Simulation summary

CaAgCu4 (F-43m) was studied in PET-MAD-S 1.6 (machine-learned potential), where its mean atomic volume equals 14.9 Å³/atom.
Within DFT (PBEsol), ScAu4 (C2/m) is found to have a density of states N(E) averaged over approximately EF ± 0.4 eV of 0.261 states/eV per atom and a highest zone-center phonon frequency of the computed cell of 233.6 cm-1.
BiPTe2Br2 (Pm, #6) was studied in rVV10, where its highest zone-center phonon frequency of the computed cell equals 272.3 cm-1.
SnPb2Si (R3m, #160) was studied in DFT (PBEsol), where its density of states N(E) averaged over approximately EF ± 0.4 eV equals 0.198 states/eV per atom and its highest zone-center phonon frequency of the computed cell equals 276.2 cm-1.
Within DFT (PBEsol), Al4As3Sb (P-4m2) (remark: doubtful) is found to have an average ε∞ of 10.28, an orientation-averaged phonon thermal conductivity at 300 K of 33.97 W/(m·K), a κL perpendicular to c at 300 K of 38.04 W/(m·K), a lattice thermal conductivity κL along c at 300 K of 25.84 W/(m·K), a directionally averaged lattice thermal conductivity at 300 K without isotope scattering of 34.29 W/(m·K) and a polarization-averaged long-wavelength refractive index of 3.205.
K3BAsP (Cc) was studied in HSE06 hybrid DFT, where its calculated energy gap equals 2.24 eV.
PbZnS2 (Pmn21) was studied in DD-RSH-CAM, where its calculated energy gap equals 2.88 eV.
chalcopyrite MgSiN2 (under an applied pressure of 20 GPa) was studied in WC, where its calculated direct gap Eg,dir equals 3.584 eV. In experiments on MgSiN2 (Pna21), the smallest direct gap is 6.35 eV (film, optical transmittance).
Zr2MoAu (Fm-3m, #225) was studied in DFT (PBEsol), where its lowest Γ-point phonon frequency excluding acoustic modes (imaginary reported as negative) equals 125.9 cm-1, its λep equals 0.422 and its electronic mean free path ℓ at 300 K equals 5.054 nm.
WMoSi2 (P4mm, #99) was studied in r2SCAN meta-GGA, where its calculated energy gap equals 0.00 eV.
TaPt (P4/mmm, #123) was studied in DFT (PBEsol), where its K0 equals 272 GPa.
Ag2O (P42/mnm, #136) was studied in r²SCAN+D3(BJ)-ATM, where its mean atomic volume equals 15.6 Å³/atom. In experiments on Ag2O (Pn-3m), the volume is 17.50 Å³/atom (diffraction).
Within DFT (PBEsol), MoVCu2Ge4 (P4mm) is found to have a calculated energy gap of 0.00 eV.
Within DFT (PBEsol), InB3As2SbP (Pm, #6) is found to have an enthalpy of formation of 0.30 eV/atom.
Within HSE06 hybrid DFT, V2C (R-3m) is found to have a mean atomic volume of 10.7 Å³/atom. In the lab, V2C (Pbcn) shows a volume of 10.99 Å³/atom (diffraction).
Within r2SCAN meta-GGA, HfTiMoAu (P4mm) (remark: doubtful) is found to have a density of states N(E) averaged over approximately EF ± 0.2 eV of 0.726 states/eV per atom.
CdHg2SeTe2 (I-4m2, #119) was studied in PBEsol+SOC, where its mean atomic volume equals 32.2 Å³/atom.
Within r2SCAN meta-GGA, YZn2Al (R-3m) is found to have a ρλ perpendicular to the c-axis of 12.11 10⁻¹⁶ Ω m² and a (ρλ)_c of 12.31 10⁻¹⁶ Ω m².
Within r²SCAN+D3(BJ), BaSrCd2O2S2 (P3m1) is found to have a static k value of 10.3.
ScNbO4 (I41/a) was studied in DFT (PBEsol), where its mean atomic volume equals 10.8 Å³/atom.
Within PET-OMat-S+D3(BJ) (machine-learned potential), Bi2Se5 (Fdd2, #43) is found to have an enthalpy of formation of -0.10 eV/atom.
ScIn2AlN4 (R-3m, #166) (under an applied pressure of 2 GPa) was studied in PET-OMAD-S (machine-learned potential), where its lowest Γ-point phonon frequency excluding acoustic modes (imaginary reported as negative) equals 98.78 cm-1, its orientation-averaged phonon thermal conductivity at 300 K equals 7.985 W/(m·K), its κL perpendicular to c at 300 K equals 8.748 W/(m·K), its lattice thermal conductivity κL along c at 300 K equals 6.460 W/(m·K) and its directionally averaged lattice thermal conductivity at 300 K without isotope scattering equals 7.991 W/(m·K).
Within SevenNet-l3i5 (machine-learned potential), Hg6S5Se (C2/m, #12) is found to have an enthalpy of formation of 0.02 eV/atom.
Within DFT (PBEsol), BeCd3Te4 (P3m1, #156) is found to have an enthalpy of formation of -0.30 eV/atom.
Within PET-OMat-S (machine-learned potential), Fe2Co2Ni3Pt (Fmmm, #69) is found to have an enthalpy of formation of -0.10 eV/atom.
Within PBEsol+DMFT, TiZn3 (P4/mmm) is found to have a long-time d-shell moment in the paramagnet (maximum over sites) of 0.455 μB, a maximum equal-time d-shell moment of 1.761 μB and a m*/m_band of 1.442.
Within r2SCAN meta-GGA, AuPd2Sn2Sb (R-3m, #166) (remark: doubtful) is found to have a density of states N(E) averaged over approximately EF ± 0.2 eV of 0.411 states/eV per atom.
Mg3Cu2Tl (P4/mmm) was studied in HSE06 hybrid DFT (remark: without LO-TO splitting), where its highest Γ-point phonon frequency equals 258 cm-1.
In4NPAs2 (P3m1, #156) was studied in r²SCAN+SOC, where its enthalpy of formation equals -0.14 eV/atom.
Within HSE06 hybrid DFT, Sc2SnAs (R-3m, #166) is found to have an enthalpy of formation of -1.09 eV/atom.
Within DFT (PBEsol), KZrF5 (Immm, #71) is found to have a θD from elastic constants of 261.8 K.
Ca2RhNiZn (Cm, #8) was studied in SevenNet-0 (machine-learned potential), where its highest zone-center phonon frequency of the computed cell equals 212.9 cm-1.